At the DFT-PBEsol level, 2H-BaCoO3 (-1% equibiaxial strain in (0001)) shows a net moment of 0.2 μB/atom.
At the PBE+D3(BJ) level, an atomically thin sheet of BN shows an energy of formation of -1.3 eV/atom.
According to RPBE, C14 TiFe2 (-1.6% equibiaxial strain in (0001)) (remark: doubtful) has a net moment of 0.9 μB/atom.
According to DFT-PBEsol, a sheet of MoSnSe4 has a work function of 5.2 eV.
At the PET-OMat-S (machine-learned potential) level, Mn3CuAu2Sn2 (space group #38) (+2% axial strain along [100] at fixed cross-section) shows an energy relative to the unstrained cell of 2.543 meV/atom and a uniaxial stress, positive in tension of 2.333 GPa.
At the PBE+U level, BaCaTi2O6 (space group #121) shows a calculated smallest direct gap of 2.285 eV.
In the lab, CdF2 (Fm-3m) shows a volume of 13.03 Å³/atom (diffraction). At the PET-OMat-S (machine-learned potential) level, CdF2 (space group #136) shows a volume of 16 Å³/atom.
According to PBE+D3, ordered Ge0.5Si2.5N4 (space group #6) (uniaxial strain ∥ [010]: -1.5%) has a calculated band gap of 4.0 eV.
According to DFT (LDA), ZrTiMo4N6 (space group #164) (remark: doubtful: it includes the strain energy of another functional's geometry) has an energy of formation of -1.4 eV/atom.
According to MACE-MPA-0 (machine-learned potential), Hf6ZrTaN8 (space group #42) (+1% equibiaxial strain in (100)) has a volume of 12 Å³/atom.
According to DFT-PBEsol, ScGaAl2N4 (space group #6) (+2.25% axial strain along [010] at fixed cross-section) has a mean distance to the nearest neighbour of 1.929 Å, a shortest distance from Sc to its first shell of neighbours of 2.036 Å and a longest distance from Sc to its first shell of neighbours of 2.139 Å.
According to PET-OMat-S (machine-learned potential), MoRu2Al (space group Fm-3m) (at 6 GPa) has a volume of 14 Å³/atom.
Measurements on LiH (Fm-3m) find a volume of 8.45 Å³/atom (diffraction). According to PET-OMAD-S (machine-learned potential), LiH (space group P63/mmc) has a volume of 9 Å³/atom.
At the DFT (LDA) level, CsBiF4 (space group #166) (external pressure of 6 GPa) shows a volume of 17 Å³/atom.
At the DFT (LDA) level, VIrSi (space group #216) shows a longitudinal speed of sound in a polycrystal of 5.802 km/s, a transverse speed of sound in a polycrystal of 2.858 km/s and an elastic Debye temperature of 386.1 K.
According to MS2, WReSSe3 (space group P3m1) (remark: doubtful: it includes the strain energy of another functional's geometry) has an energy of formation of -0.4 eV/atom.